Computed values

## CrNa$_2$RbO$_3$ (Pnma)
PBE+U results
heat of formation: -1.7 eV per atom

## GeSc$_2$Se$_2$Te$_2$ (I-4m2), +2% equibiaxial strain in (001), other strain components zero
PET-OMat-S (machine-learned potential) results
E(ε) − E(0): 8.602 meV/atom
⟨σ$_∥$⟩ (tension positive): 2.452 GPa

## Fe$_3$VN (P4/mmm), -1.5% equibiaxial strain in (110), other strain components zero
r²SCAN results
remark: doubtful
magnetization M: 1.1 μ_B/atom

## cristobalite-type boron phosphate
GGA-PBEsol results
frequency of the lowest Γ-point optical mode (negative values denote imaginary frequencies): 225.3 cm⁻¹

## zinc-blende SiGe (F-43m)
GGA-PBE results
remark: doubtful
static relative permittivity: 16

## Sn$_2$Cu (I4/mmm)
PBE+D3(BJ) results
heat of formation: 0.1 eV per atom

## tin dioxide (P6$_2$22)
GGA-PBEsol results
cell volume per atom: 23 A^3/atom
expt.: SnO2 (P42/mnm): volume 11.91 Å³/atom (diffraction)

## germanium selenide (P6$_3$/mmc)
LDA results
electronic density of states near the Fermi level (within about 0.2 eV): 0.183 states/eV per atom
⟨v$_F$⟩: 6.974 10⁵ m/s
ΔE relative to Pnma: 65.67 meV/atom
Voigt–Reuss–Hill shear modulus: 35.74 GPa
Hill Young's modulus E$_H$: 90.78 GPa
ν (Hill average): 0.270

## Al$_4$Ag$_3$Ti$_7$ (P4mm)
EAM (force field) results
bulk modulus B: 83 GPa

## RuNb (P4/mmm)
SevenNet-l3i5 (machine-learned potential) results
cell volume per atom: 16 A^3/atom
expt.: volume 15.88 Å³/atom (diffraction)

## WSSe (P-6m2), ordered P-6m2 structure with 35% unlike-atom pairs
PBE+D3(BJ) results
cell volume per atom: 19 A^3/atom

## Fe$_2$BiTiO$_6$ (R3)
PET-OMat-S (machine-learned potential) results
remark: not the ground state
Voigt–Reuss–Hill shear modulus: 36.71 GPa
Hill Young's modulus E$_H$: 101.2 GPa
elastic tensor component C$_{11}$: 239.1 GPa
elastic tensor component C$_{12}$: 131.0 GPa
elastic tensor component C$_{13}$: 94.98 GPa
elastic tensor component C$_{33}$: 167.0 GPa